DFT results

We ran PBE on AuZn (P63/mmc) and found that its formation energy is -0.16 eV per atom. In the lab, AuZn (Pm-3m) shows a formation enthalpy of -46.1 kJ/mol (298 K).
When the (10-10) surface plane of Pd5Ni (#164) (9.6 Å film) is calculated with MEAM (force field), the surface energy σ is 1.61 J/m2.
We ran LAK on Y3Sc3FeSb2 (#38) and found that its formation energy is -0.44 eV per atom.
We ran SevenNet-l3i5 (machine-learned potential) on the (100) surface of MnFeNi (I4mm) (3.6 Å film) and found that its surface energy σ is 2.39 J/m2.
We ran PBEsol on a neutral V_C center (next to 1 Ge, 1 Si and 2 Sn) in SnGeSi2C4 (#6) (32-atom cell, from the pure elements) and found that its defect formation energy is 0.98 eV.
We ran PBEsol on ordered Mg0.75Zn0.25O (#221) and found that its formation energy is -2.47 eV per atom.
We ran HSE06 on the (010) surface plane of In3PAsSb (#8) (8.9 Å film) and found that its calculated band gap is 1.63 eV.
When the (0001) surface of α-quartz GeO2 (P3221) (7.6 Å film) is calculated with HSE06@PBE, the calculated band gap is 4.55 eV. In the lab, bulk GeO2 (hexagonal, quartz type, P3121) shows a band gap of 6.6 eV.
When a neutral V_Ta center in TaNb2N3 (#187) (24-atom cell, from the pure elements) is calculated with r²SCAN, the defect formation energy is 4.04 eV.
When BaAlBO3F2 (P-62c) is calculated with PBEsol, the calculated maximum bandgap in the neighbourhood of the Fermi energy is 6.259 eV and the calculated electronic gap between occupied and empty levels is 6.259 eV. Measurements on it find an optical gap of 7.52 eV (UV absorption edge).
When Hf-site vanadium (next to 5 S and 1 Se) in a sheet of Hf3S4Se2 (1 in 9) is calculated with PW91, the workfunction is 5.83 eV.
When a 2D sheet of tetragonal SnO (5 layers) is calculated with PBE+D3(BJ), the EA is 4.02 eV. When SnO (P4/nmm) is measured, the electron affinity is 3.8 eV (printed film about 4 nm thick, UPS).
We ran PBE on the (010) surface of monoclinic HfO2 (P21/c) (7.8 Å film) and found that its calculated band gap is 1.95 eV. As measured, bulk HfO2 (monoclinic, P21/c) has a band gap of 5.8 eV.
We ran r2SCAN+SOC on a sheet of Hf2ZrNb2S10 and found that its workfunction is 5.79 eV.
When a Sb_Ge center in ordered Ge0.25Si0.75 (#26) (1 in 8) is calculated with r²SCAN, the lattice constant a is 3.873 Å, the cell parameter along the b axis is 6.769 Å, the lattice parameter c is 6.408 Å, the average distance from the dopant site to its 4 nearest neighbors is 2.584 Å and the ΔV/V (per-atom volumes) is 1.563 %.
When the (10-11) surface plane of ScInO3 (#148) (13.2 Å film) is calculated with HSE06, the EA is 3.05 eV.